Computed values

Compound & Symmetry & Case & Functional & Calculated band gap Eg [eV] & observed \\
\hline
GaInS2 & R3m & +1% strain applied along the [0001] axis & LDA & 1.0 & - \\
MgSeO4 (magnesium selenate) & I-4 & - & TASK & 6.5 & - \\
In7P3Bi2Sb2 & R3m & - & HISS & 0.0 & - \\
ScTiCu4SiAl & P4/mmm & - & r2SCAN & 0.0 & - \\
TlRbO2 & R3m & cell parameters taken from KTlO2 & DD-RSH-CAM & 3.2 & - \\
CsLi2F3 & Immm & - & HSE06 & 9.3 & - \\
La3P2S & P-3m1 & - & r2SCAN & 0.0 & - \\
Ruddlesden–Popper TiLaLiO4 & - & - & HSE06 & 4.0 & - \\
Cd2CaCs2S4 & C2/m & cell parameters taken from Cs2CaCd2Se4 & r2SCAN & 2.3 & - \\
Ti3Nb2HfN6 & P312 & - & PBEsol+SOC & 0.0 & - \\
CaSrNBr & P63mc & - & GW (G0W0 from HSE06) & 3.9 & - \\
Al2Ga3N5 & R3m & - & DD-r2SCANH & 4.4 & Al0.4Ga0.6N (alloy, wurtzite, P63mc): band gap 4.22 eV (film, 295 K, optical transmission) \\
AgRb3Br2 & I4/mmm & cell parameters taken from Cs3AgBr2 & r2SCAN & 2.0 & - \\
NaCl-type barium monotelluride & - & - & B3PW91 & 2.4 & - \\
Zn4S2SeTe & Pm & +1.6% uniaxial deformation along [100], cell otherwise fixed & r2SCAN & 1.4 & - \\
Cu2LuO4 & I41/a & - & r2SCAN & 0.0 & - \\